Calculated properties

compound; space group; system; method; result; experiment
Ge3Si3N8; Cc; +3% biaxial strain in the (010) plane; DFT (PBE); "lattice parameter a 8.328 angstrom; unit-cell edge length b 13.65 angstrom; lattice constant c 5.992 angstrom; mass per unit volume 4.038 g/cm3; mean nearest-neighbor separation 1.799 angstrom; shortest Ge–X distance (X in the first shell) 1.841 angstrom"; -
Mo2W3Si10; Fmmm; -; DFT (r2SCAN); "lattice parameter a 4.540 angstrom; unit-cell edge length b 7.810 angstrom; lattice constant c 22.69 angstrom; mass per unit volume 8.455 g/cm3; mean nearest-neighbor separation 2.586 angstrom; shortest Si–X distance (X in the first shell) 2.573 angstrom"; -
Ga3Al2Sb3Bi2; R3m; -; DFT (PBEsol); "lattice parameter a 4.393 angstrom; lattice constant c 53.80 angstrom; mass per unit volume 5.799 g/cm3; mean nearest-neighbor separation 2.677 angstrom; shortest Ga–X distance (X in the first shell) 2.652 angstrom; longest center-to-vertex distance in the Ga coordination polyhedron 2.733 angstrom"; -
Al2YLaO6; P4/mmm; -1.5% biaxial strain in the (001) plane; DFT (PBE); "lattice parameter a 5.256 angstrom; lattice constant c 3.803 angstrom; mass per unit volume 5.971 g/cm3; mean nearest-neighbor separation 2.021 angstrom; shortest O–X distance (X in the first shell) 1.859 angstrom; longest center-to-vertex distance in the O coordination polyhedron 1.901 angstrom"; -
Pt4Gd3Ge4; I-43m; -; PBE+U; lattice parameter a 7.747 angstrom; -
AuCuSn2; Pmma; -; DFT (PBE); "lattice parameter a 5.446 angstrom; unit-cell edge length b 4.223 angstrom; lattice constant c 7.546 angstrom; mass per unit volume 9.528 g/cm3; mean nearest-neighbor separation 2.722 angstrom; shortest Au–X distance (X in the first shell) 2.723 angstrom"; -
CuAsF4; Cmmm; at 3 GPa; DFT (PBEsol); "lattice parameter a 6.647 angstrom; unit-cell edge length b 6.910 angstrom; lattice constant c 3.339 angstrom; mass per unit volume 4.645 g/cm3; mean nearest-neighbor separation 2.053 angstrom; shortest As–X distance (X in the first shell) 1.999 angstrom"; -
Zr3HfO8; P-4m2; +0.8% biaxial strain in the (110) plane; DFT (PBEsol); "lattice parameter a 3.588 angstrom; lattice constant c 10.42 angstrom; mass per unit volume 7.181 g/cm3; mean nearest-neighbor separation 2.071 angstrom; shortest Zr–X distance (X in the first shell) 2.072 angstrom; longest center-to-vertex distance in the Zr coordination polyhedron 2.073 angstrom"; -
Pb4C3Ge; Amm2; -3% biaxial strain in the (010) plane; DFT (r2SCAN); "lattice parameter a 3.757 angstrom; unit-cell edge length b 8.188 angstrom; lattice constant c 11.01 angstrom; mass per unit volume 9.193 g/cm3; mean nearest-neighbor separation 2.343 angstrom; shortest C–X distance (X in the first shell) 2.285 angstrom"; -
MnBr2; C2/m; -; r²SCAN+rVV10; "lattice parameter a 6.639 angstrom; unit-cell edge length b 3.833 angstrom; lattice constant c 6.641 angstrom; mass per unit volume 4.479 g/cm3; mean nearest-neighbor separation 2.679 angstrom; β (conventional cell) 109.6 deg"; MnBr2 (CdI2 type, P-3m1): density = 4.385 g/cm³ (298 K, pycnometry in toluene)
MnZn2Si; Fm-3m; at 12 GPa; DFT (PBE); "lattice parameter a 5.947 angstrom; mass per unit volume 6.753 g/cm3; mean nearest-neighbor separation 2.575 angstrom; average distance from the Mn site to its 8 nearest neighbors 2.575 angstrom"; -
Bi2Ni6Sc; P3m1; -; DFT (PBE); "lattice parameter a 4.987 angstrom; lattice constant c 12.43 angstrom"; -
NiInSr2O5; Ima2; -; PBE+U; "lattice parameter a 16.99 angstrom; unit-cell edge length b 5.626 angstrom; lattice constant c 5.385 angstrom"; -
orthorhombic Sr2Si; Pnma; +1.5% biaxial strain in the (010) plane; DFT (PBE); "lattice parameter a 8.252 angstrom; unit-cell edge length b 5.097 angstrom; lattice constant c 9.754 angstrom; mass per unit volume 3.292 g/cm3; mean nearest-neighbor separation 3.244 angstrom; shortest Si–X distance (X in the first shell) 3.210 angstrom"; Sr2Si (Pnma): a = 8.11, b = 5.15, c = 9.54 Å (diffraction, on the paper's own axes)
Ga2NAs; P3m1; -; DFT (PBE); "lattice parameter a 3.645 angstrom; lattice constant c 24.14 angstrom; mass per unit volume 5.462 g/cm3; mean nearest-neighbor separation 2.140 angstrom"; -
Fe4AsPCl2; P4mm; +3% biaxial strain in the (001) plane; PBE+D3(BJ); "lattice parameter a 3.541 angstrom; lattice constant c 22.52 angstrom; mass per unit volume 4.709 g/cm3; mean nearest-neighbor separation 2.365 angstrom; shortest Cl–X distance (X in the first shell) 2.410 angstrom; longest center-to-vertex distance in the Cl coordination polyhedron 2.425 angstrom"; -
TiZrGe2; Pmmn; at 9 GPa; DFT (PBEsol); "lattice parameter a 3.714 angstrom; unit-cell edge length b 7.380 angstrom; lattice constant c 4.698 angstrom; mass per unit volume 7.334 g/cm3; mean nearest-neighbor separation 2.606 angstrom; shortest Ge–X distance (X in the first shell) 2.576 angstrom"; -
MgInAlO4; R3m; at 3 GPa; DFT (PBEsol); "lattice parameter a 3.266 angstrom; lattice constant c 25.02 angstrom; mass per unit volume 4.958 g/cm3; mean nearest-neighbor separation 1.933 angstrom; shortest Mg–X distance (X in the first shell) 1.949 angstrom; longest center-to-vertex distance in the Mg coordination polyhedron 1.972 angstrom"; -
Ca2FeNi3O8; Pc; -; PBE+U; "lattice parameter a 5.724 angstrom; unit-cell edge length b 5.237 angstrom; lattice constant c 12.35 angstrom; β (conventional cell) 116.6 deg"; -
Al2PAs; Cm; -; DFT (PBEsol); "lattice parameter a 13.08 angstrom; unit-cell edge length b 3.945 angstrom; lattice constant c 6.834 angstrom; mass per unit volume 3.058 g/cm3; mean nearest-neighbor separation 2.394 angstrom"; -
Al4MoTi; Amm2; -1% biaxial strain in the (010) plane; DFT (PBEsol); "lattice parameter a 3.913 angstrom; unit-cell edge length b 3.891 angstrom; lattice constant c 11.88 angstrom; mass per unit volume 4.624 g/cm3; mean nearest-neighbor separation 2.659 angstrom; shortest Al–X distance (X in the first shell) 2.650 angstrom"; -
CuSeO4; Cmcm; +0.75% uniaxial strain along [100]; DFT (PBEsol); "lattice parameter a 5.537 angstrom; unit-cell edge length b 8.013 angstrom; lattice constant c 6.465 angstrom; mass per unit volume 4.782 g/cm3; mean nearest-neighbor separation 1.721 angstrom; shortest O–X distance (X in the first shell) 1.662 angstrom"; -
MgS; P6_3mc; at 3 GPa; DFT (PBEsol); "lattice parameter a 3.941 angstrom; lattice constant c 25.59 angstrom; mass per unit volume 2.175 g/cm3; mean nearest-neighbor separation 2.408 angstrom; shortest Mg–X distance (X in the first shell) 2.404 angstrom; longest center-to-vertex distance in the Mg coordination polyhedron 2.412 angstrom"; MgS (Fm-3m) at ambient pressure: density = 2.68 g/cm³ (pycnometry)
ZnNiMg; Imma; -1.5% uniaxial strain along [100]; DFT (PBEsol); "lattice parameter a 4.839 angstrom; unit-cell edge length b 5.074 angstrom; lattice constant c 6.814 angstrom; mass per unit volume 5.891 g/cm3; mean nearest-neighbor separation 2.557 angstrom; shortest Zn–X distance (X in the first shell) 2.419 angstrom"; -